| crystal | symmetry | system | theory | remark | theoretical band gap [eV] | lab value |
|---|---|---|---|---|---|---|
| LiAgC₂ | P6̄m2 | +1.5% biaxial strain parallel to (0001) | HSE06 | - | 2.6 | - |
| Hf₃Nb₃Pt₂ | Pmm2 | -1.5% uniaxial strain parallel to [010] | AM05 | - | 0.0 | - |
| Gd₂CuO₄ | I4/mmm | under uniaxial strain of -2.4% in the [100] direction, other dimensions fixed | PBEsol | - | 0.0 | unstrained Gd2CuO4 (I4/mmm): band gap 1.41 eV (powder, diffuse reflectance) |
| VReTe₄ | Cm | at a pressure of 4 GPa | r²SCAN+rVV10 | - | 0.0 | - |
| Y₃CuAg₂Ga₃ | P6̄2m | - | LDA | - | 0.0 | - |
| HfIr₅Al₄ | P4/mmm | - | M06-SX | - | 0.0 | - |
| Cu₂CdGeSe₂Te₂ | Fmm2 | -2.4% uniaxial strain parallel to [100] | AM05 | - | 0.0 | - |
| Ca₂BiTaO₆ | Fm3̄m | - | vdW-DF-cx | - | 1.9 | - |
| La₆Cu₂ZnAg₃ | I4mm | using the Y₆Cu₂ZnAg₃ cell parameters | HSE06 | - | 0.0 | - |
| W₂IrRh₃Al₂ | Cmcm | - | HSE06 | - | 0.0 | - |
| ordered CuGa₀.₅Al₀.₅Se₂ | Aem2 | +2.4% biaxial strain parallel to (001) | PBEsol+D3(BJ) | - | 0.0 | unstrained CuGa0.5Al0.5Se2 (alloy): band gap 2.21 eV (single crystal, 10 K, from A exciton series, wavelength-modulated reflectivity) |
| OCl2 | I41/amd | at 0.5 GPa | vdW-DF2 | - | 0.4 | - |
| ZrCuGe₂ | P4/nmm | - | HSE06 | - | 0.0 | - |
| SiI₄ | I4̄2m | - | HSE06+D3 | - | 3.7 | - |
| Cu₃AsSeS₃ | Cm | - | mBEEF | - | 0.0 | - |
| C5H5Br2N | Pca21 | at 6 GPa | vdW-DF-C09 | doubtful: the cell isn't fully relaxed | 1.7 | - |